Calculated properties

crystal; space group; system; theory; remark; result; experimental value
Fe6ZnSn; P2/m; -; WC; -; calculated band gap 0.0 eV; -
Cu3Au-type Pt3Sn; -; at 8 GPa; r2SCAN; -; calculated band gap 0.0 eV; -
tetragonal GaPSe4; I-4, tetragonal; -2.4% biaxial strain in the (001) plane; revPBE+D3(BJ); doubtful: it relaxed to a cell whose proportions differ from the given one's by over 8%; volume 24 Å³/atom; -
tetragonal Ruddlesden-Popper Sr3Hf2O7; I4/mmm, tetragonal; at 10 GPa; PBE; -; calculated smallest direct gap 3.885 eV; -
Bi2PbSnO6; P4/mmm; -; LDA; doubtful; density of states within about 0.2 eV of the Fermi level 0.290 states/eV per atom; -
AlB2-type HfB2; -; +3% uniaxial strain along [0001], other dimensions held; PBEsol; -; "mean distance to the nearest neighbour 2.047 Å; shortest distance from B to its first shell of neighbours 1.805 Å; longest distance from B to its first shell of neighbours 1.805 Å"; -
monoclinic Ge4HfSnO8; P2/m, monoclinic; -; SCAN; -; hole mass (harmonic mean over directions) 1.335 m_e; -
tetragonal SrCaZr2O6; P4/mmm, tetragonal; -; MACE-MPA-0 (machine-learned potential); without LO-TO splitting; highest zone-center phonon 799 cm-1; -
hexagonal Re; P6_3/mmc, hexagonal; +3% uniaxial strain along [0001]; PBE; -; mean transverse strain -0.678 %; -
Co3PdGeSi3; Pm; -; PBEsol; -; "density 7.317 g/cm³; mean distance to the nearest neighbour 2.292 Å; lattice constant a 5.284 Å; lattice constant b 3.154 Å; lattice constant c 5.993 Å; β of the conventional cell 90.52 °"; -
cubic perovskite YAlO3; Pm-3m, cubic; at 15 GPa; HSE06@PBE; -; calculated smallest direct gap 5.422 eV; -
orthorhombic La2Ti2O7; Cmc2_1, orthorhombic; -2.4% uniaxial strain along [010]; WC; -; calculated band gap 2.8 eV; La2Ti2O7 (P21): optical gap = 4.05 eV (from a Tauc plot, at an unstated temperature, by diffuse reflectance, on a powder)
orthorhombic Ba3Al2In2; Immm, orthorhombic; -; MS2; -; density of states within about 0.2 eV of the Fermi level 1.049 states/eV per atom; -
rocksalt LiCl; Fm-3m, cubic; +1% biaxial strain in the (111) plane; SevenNet-0 (machine-learned potential); -; "energy relative to the unstrained cell 0.859 meV/atom; mean in-plane stress, positive in tension 0.797 GPa"; -
hexagonal VTaSe4; P-6m2, hexagonal; +1.6% biaxial strain in the (0001) plane; PBE+rVV10L; -; magnetic moment 0.2 μB/atom; -
monoclinic Ge8SSe4Te3; Pm, monoclinic; -; rev-vdW-DF2; -; formation energy -0.2 eV/atom; -
La2NiSnO6; P21/c; +1.5% biaxial strain in the (001) plane; r2SCANh; -; calculated band gap 4.0 eV; -
HfTiSe2Te2; -; sheet, +1.5% uniaxial strain along a shortest lattice vector; PBEsol; doubtful; work function 4.9 eV; -
GaN; -; +3% biaxial strain in the (11-20) plane; GFN1-xTB (tight binding); -; lowest optical phonon at the zone centre (negative if imaginary) 98.58 cm⁻¹; -
trigonal WTi3Se3Te5; P3m1, trigonal; on the lattice of WMo3Se3Te5; rev-vdW-DF2; -; density of states within about 0.4 eV of the Fermi level 0.646 states/eV per atom; -
trigonal Al4Te2SeS; P3m1, trigonal; +1.5% biaxial strain in the (0001) plane; PBE+D3(BJ); -; "lattice constant a 3.914 Å; lattice constant c 16.38 Å; density 3.625 g/cm³; mean distance to the nearest neighbour 2.530 Å; shortest distance from Se to its first shell of neighbours 2.508 Å; longest distance from Se to its first shell of neighbours 2.508 Å"; -
rocksalt InN; Fm-3m, cubic; +1.5% biaxial strain in the (001) plane, other dimensions held; SevenNet-0 (machine-learned potential); -; lowest optical phonon at the zone centre (negative if imaginary) 194.4 cm⁻¹; -
orthorhombic Fe2PdNiB2; Fmm2, orthorhombic; -; revPBE; -; "density of states within about 0.2 eV of the Fermi level 0.684 states/eV per atom; spin polarisation near the Fermi level -30.94 %; largest spin moment on one atom 2.167 μB"; -
hexagonal ordered W0.5Mo0.5Te2; P-6m2, hexagonal; at 3 GPa; rev-vdW-DF2; -; calculated band gap 0.5 eV; -